{"formula": "gallium antimonide (GaSb)", "case": "+4.5% biaxial strain parallel to (001), zero out-of-plane strain", "xc": "GGA-PBEsol", "strain energy per atom [meV per atom]": 36.29, "mean biaxial stress (tension positive) [GPa]": 4.337}
{"formula": "GaN5O14", "sg": "I-4, No. 82", "case": "+3% (001) biaxial strain", "xc": "r2SCAN+D3(BJ)", "volume [A^3/atom]": 12.6, "experiment": "unstrained GaN5O14 (C2): volume 12.78 Å³/atom (173 K, diffraction)"}
{"formula": "lithium nickel oxide (LiNiO2)", "sg": "P-4m2, No. 115", "xc": "PET-OMat-S (machine-learned potential)", "remark": "without LO-TO splitting", "highest optical phonon frequency at Γ [cm-1]": 653, "experiment": "LiNiO2 (R-3m): highest zone-centre phonon 545 cm⁻¹ (powder, Raman scattering)"}
{"formula": "Sn2GeSi", "sg": "Pmm2, No. 25", "case": "+3% (001) biaxial strain", "xc": "PET-OMat-S (machine-learned potential)", "volume [A^3/atom]": 29.7}
{"formula": "Sn2GeSi7", "sg": "R3m, No. 160", "case": "+3% (0001) biaxial strain", "xc": "WC", "DOS within ~0.2 eV of EF [states/eV per atom]": 0.058}
{"formula": "calcium cyanamide (CaCN2)", "sg": "R-3m, No. 166", "xc": "HSE06@PBE", "computed electronic band gap [eV]": 4.81}
{"formula": "Cu4VO4", "sg": "I-4", "xc": "GGA-PBEsol", "computed electronic band gap [eV]": 0.00}
{"formula": "MoSSe", "case": "ultrathin sheet", "xc": "GGA-PBEsol", "computed smallest direct gap [eV]": 1.703}
{"formula": "Ni3Cd3Te4", "sg": "Pm, No. 6", "xc": "GGA-PBE", "DOS within ~0.2 eV of EF [states/eV per atom]": 0.479}
{"formula": "Co2Cu3Al", "sg": "Fd-3m", "xc": "GGA-PBE", "formation energy from the elements [eV atom⁻¹]": 0.11}
{"formula": "PbGeSiO6", "sg": "P2, No. 3", "xc": "LAK", "effective mass of electrons [m0]": 0.62}
{"formula": "CoCu", "sg": "C2/m, No. 12", "case": "uniaxial strain ε = -0.8% along [100]", "xc": "PET-OMat-S (machine-learned potential)", "strain energy per atom [meV per atom]": 0.376, "uniaxial stress (tension positive) [GPa]": -1.297}
{"formula": "Nb6AlAs", "sg": "Pm-3, No. 200", "xc": "PET-OMAD-S (machine-learned potential)", "bulk modulus B [GPa]": 150}
{"formula": "Cd2SSe", "sg": "P-4m2", "case": "-1.5% biaxial strain in the (001) plane", "xc": "PET-OMat-S (machine-learned potential)", "strain energy per atom [meV per atom]": 1.835, "mean biaxial stress (tension positive) [GPa]": -0.713}
{"formula": "HgZnSe2", "sg": "P3m1, No. 156", "xc": "HSE06 hybrid DFT", "computed electronic band gap [eV]": 0.83}
{"formula": "Th2SbN2", "sg": "I4/mmm", "case": "-1% biaxial strain in the (001) plane", "xc": "r2SCAN+SOC", "volume [A^3/atom]": 22.4, "experiment": "unstrained Th2SbN2 (I4/mmm): volume 22.25 Å³/atom (diffraction)"}
{"formula": "CaIn2", "sg": "P6_3/mmc, No. 194", "xc": "GGA-PBE", "volume [A^3/atom]": 27.8}
{"formula": "BCT-zinc oxide", "xc": "GGA-PBE", "density [g/cm³]": 5.202, "average nearest-neighbor distance [Å]": 1.971, "lattice parameter a [Å]": 5.622, "c [Å]": 3.287, "shortest Zn–X distance (X any atom) [Å]": 1.971, "experiment": "ZnO (P63mc): density 5.61 g/cm³ (bulk)"}
{"formula": "InGaAlP3", "sg": "P3m1", "case": "-2.25% uniaxial strain along [1-100]", "xc": "RPBE", "remark": "without LO-TO splitting", "highest optical phonon frequency at Γ [cm-1]": 424}
{"formula": "FeCoB2", "sg": "I-4m2, No. 119", "xc": "r2SCAN meta-GGA", "magnetization M [μB/atom]": 0.46}
{"formula": "rutile GeO2", "sg": "P42/mnm", "xc": "DFT-LDA", "volume [A^3/atom]": 9.4, "experiment": "volume 9.26 Å³/atom (diffraction)"}
{"formula": "RuNiCo2", "sg": "P4/mmm, No. 123", "xc": "WC", "magnetization M [μB/atom]": 0.90}
{"formula": "Mg2MnRhNi4C2", "sg": "I4/mmm, No. 139", "xc": "PET-OMat-S (machine-learned potential)", "remark": "not the ground state", "bulk modulus B [GPa]": 169}
{"formula": "manganese titanate (MnTiO3)", "sg": "R3c, No. 161", "case": "at 4 GPa", "xc": "BLYP", "remark": "doubtful", "hole effective mass (harmonic mean over directions) [m0]": 4.667}